## Sr4SiIBr3 (P-43m, #215)
rSCAN results
calculated band gap: 0.45 eV

## ordered Ge0.375Si0.625 (P3m1, #156)
PET-OMAD-S (machine-learned potential) results
volume: 20.9 Å³ per atom

## copper(II) telluride, two-dimensional crystal, ε_biax = +0.5% in plane
DFT-PBE results
density of states within about 0.2 eV of the Fermi level: 0.325 states/eV per atom

## PZT 50/50 (P4mm, #99)
DFT-PBEsol results
energy relative to the Pmm2 structure: -9.42 meV/atom

## CuMn2InTe4 (I-42m, #121)
DFT-PBE results
density: 5.406 g/cm³
mean distance to the nearest neighbour: 2.660 Å
lattice constant a: 6.254 Å
lattice constant c: 12.54 Å
mean distance from the Cu site to its 4 nearest neighbours: 2.606 Å

## CuZr (Pm-3m), +1% uniaxial strain along [110]
EAM (force field) results
energy relative to the unstrained cell: 0.839 meV/atom
uniaxial stress, positive in tension: 1.590 GPa

## SrCaZrMoO6 (Pmmm, #47)
DFT (LDA) results
density of states within about 0.2 eV of the Fermi level: 0.316 states/eV per atom

## BaPbZr2O6 (P4/mmm, #123), +1.6% uniaxial strain parallel to [001]
DFT-PBEsol results
lattice constant a: 4.150 Å
lattice constant c: 8.456 Å
density: 7.103 g/cm³
mean distance to the nearest neighbour: 2.255 Å
shortest distance from Zr to its first shell of neighbours: 2.075 Å
longest distance from Zr to its first shell of neighbours: 2.136 Å

## Sr2HfTiO6 (P4/mmm, #123), -1% uniaxial strain parallel to [100]
DFT (r2SCAN) results
lattice constant c: 4.038 Å
density: 6.431 g/cm³
mean distance to the nearest neighbour: 2.137 Å
shortest distance from O to its first shell of neighbours: 1.943 Å
longest distance from O to its first shell of neighbours: 2.046 Å
mean transverse strain: 0.255 %

## boron nitride, two-dimensional crystal, ε_biax = +1.5% in plane
DFT (LDA) results
electron affinity: 1.87 eV

## CrSi2-type tantalum digermanide, biaxial ε∥ = +1.5%, (0001) plane
PW91 results
calculated band gap: 0.00 eV
experimental value: unstrained TaGe2 (C40, P6222): band gap = 0 eV (a metal, no gap)

## ZrSiO4 (I41/amd)
DFT-PBEsol results
remark: doubtful
mean electron mass: 7.52 electron masses

## sodium metaphosphate (R-3c, #167)
MACE-MPA-0+D3(BJ) (machine-learned potential) results
shear modulus (Hill average): 108.9 GPa
Young's modulus (Hill average): 284.0 GPa
Poisson's ratio (Hill average): 0.304
longitudinal speed of sound in a polycrystal: 9.663 km/s
transverse speed of sound in a polycrystal: 5.126 km/s
elastic Debye temperature: 846.7 K

## Ta2W2Se7Te (P1), +0.8% uniaxial strain along [001]
r²SCAN+D3(BJ) results
remark: doubtful: the cells may differ in a second way, such as a distortion that only some of them made, so their differences needn't come from the stated change
mean transverse strain: 0.016 %

## TiScO3 (R3c), on the lattice of TiInO3
DFT-PBE results
net moment: 0.20 μB per atom

## CoRhAl (P3m1, #156)
DFT-PBEsol results
energy of formation: -0.24 eV per atom

## Ba3SnTi2O9 (P4/mmm, #123), biaxial ε∥ = +1%, (100) plane
rigid-ion Morse (force field) results
volume: 13.4 Å³ per atom

## Pt2GeSi (Pmc21), -1% biaxial strain in the (001) plane
DFT-PBE results
lattice constant a: 3.659 Å
lattice constant b: 6.029 Å
lattice constant c: 5.807 Å
density: 12.72 g/cm³
mean distance to the nearest neighbour: 2.456 Å
shortest distance from Pt to its first shell of neighbours: 2.420 Å

## CrTa2CN2 (Imm2, #44)
MACE-MPA-0 (machine-learned potential) results
energy of formation: -0.72 eV per atom

## Fe6SnAs (P-6m2), -1% biaxial strain in the (0001) plane
DFT-PBE results
volume: 13.1 Å³ per atom

## tetragonal rutile vanadium dioxide
DFT (LDA) results
volume: 9.3 Å³ per atom
experimental value: volume = 9.77 Å³/atom (diffraction)

## In4GaAlAs6 (P3m1), +0.8% biaxial strain in the (0001) plane
hybrid DFT (HSE06) results
calculated band gap: 0.72 eV

## aluminum nitride (F-43m, #216), biaxial ε∥ = +2%, (111) plane
PW91 results
hole mass (harmonic mean over directions): 0.644 m_e
energy relative to the unstrained cell: 12.17 meV/atom
mean in-plane stress, positive in tension: 8.962 GPa

## ordered Ga1.5Al0.5O3 (R3, #146)
AM05 results
calculated smallest direct gap: 3.467 eV
experimental value: Ga1.5Al0.5O3 (alloy, monoclinic beta, C2/m): band gap = 5.15 eV (film, XPS energy loss onset)